Calculated properties

Crystal  Symmetry  Theory  Remark  Result  experiment
monoclinic PbBi2NiO6  P2_1/c  r2SCAN+rVV10  -  largest local moment 1.60 μ_B; magnetization 0.00 T; lowest energy among non-FM spin configurations, referenced to FM -17 meV per magnetic atom  -
monoclinic Sr2Ir3O8  C2/m  r2SCAN  -  largest local moment 0.40 μ_B; magnetization 0.00 T  -
tetragonal Co5Sn7  I4mm  r2SCAN  -  largest local moment 0.90 μ_B; magnetization 0.00 T; unsigned degree of spin polarisation at E_F 0.00 %; lowest energy among non-FM spin configurations, referenced to FM -22 meV per magnetic atom  -
Bi24PdSb7S48  P1  r2SCAN+rVV10  the magnetic order is undecided  largest local moment 0.35 μ_B; magnetization 0.01 T; lowest energy among non-FM spin configurations, referenced to FM 0.0 meV per magnetic atom  -
orthorhombic Fe3TiO8  Immm  r2SCAN  -  largest local moment 3.10 μ_B; magnetization 0.00 T; lowest energy among non-FM spin configurations, referenced to FM -121 meV per magnetic atom  -
tetragonal HoTi2Al4  I4/mmm  r2SCAN  4f moments left out  largest local moment 0.66 μ_B; magnetization 0.00 T; unsigned degree of spin polarisation at E_F 0.00 %; lowest energy among non-FM spin configurations, referenced to FM -11 meV per magnetic atom  -
tetragonal Cr8Hf7WF48  I4/mmm  r2SCAN+U  the magnetic order is undecided  largest local moment 3.17 μ_B; magnetization 0.15 T; lowest energy among non-FM spin configurations, referenced to FM -7 meV per magnetic atom  -
hcp Ho  P6_3/mmc  r2SCAN  4f moments left out; the magnetic order is undecided  largest local moment 0.34 μ_B; magnetization 0.22 T; unsigned degree of spin polarisation at E_F 1 %; lowest energy among non-FM spin configurations, referenced to FM 4 meV per magnetic atom  ordered moment = 9.7 μB (for Ho, approximate, conical spin arrangement about c axis, neutron diffraction), saturation magnetisation = 3.87 T
triclinic FeVMoO7  P-1  r2SCANh  -  largest local moment 4.00 μ_B; magnetization 0.00 T; lowest energy among non-FM spin configurations, referenced to FM -5 meV per magnetic atom  ordered moment = 4 μB (for Fe, at 4 K, by neutron diffraction)
monoclinic Ba2MnO3  C2/c  HSE06  -  largest local moment 3.87 μ_B; magnetization 0.00 T; lowest energy among non-FM spin configurations, referenced to FM -88 meV per magnetic atom  -
Mn3FeRh2As3  Amm2  r2SCAN  -  largest local moment 3.99 μ_B; magnetization 0.81 T; unsigned degree of spin polarisation at E_F 12 %; lowest energy among non-FM spin configurations, referenced to FM -4.6 meV per magnetic atom  -
In2V2O7  C2/m  r2SCAN+rVV10  -  largest local moment 0.76 μ_B; magnetization 0.00 T; lowest energy among non-FM spin configurations, referenced to FM -1 meV per magnetic atom  -
tetragonal Ba23Sr8AgO32  P4/mmm  r2SCAN0  the magnetic order is undecided  largest local moment 0.36 μ_B; magnetization 0.01 T  -
rhombohedral Ag8RhV7F48  R-3  r2SCAN  the magnetic order is undecided  largest local moment 0.72 μ_B; magnetization 0.03 T; lowest energy among non-FM spin configurations, referenced to FM 1 meV per magnetic atom  -
triclinic Lu17Al6OsO36  P1  r2SCAN  the magnetic order is undecided  largest local moment 0.56 μ_B; magnetization 0.02 T; lowest energy among non-FM spin configurations, referenced to FM 0.0 meV per magnetic atom  -
rhombohedral Sr5Cr5O14  R-3m  r2SCAN+rVV10  -  largest local moment 2.23 μ_B; magnetization 0.00 T; unsigned degree of spin polarisation at E_F 88 %; lowest energy among non-FM spin configurations, referenced to FM -84 meV per magnetic atom  -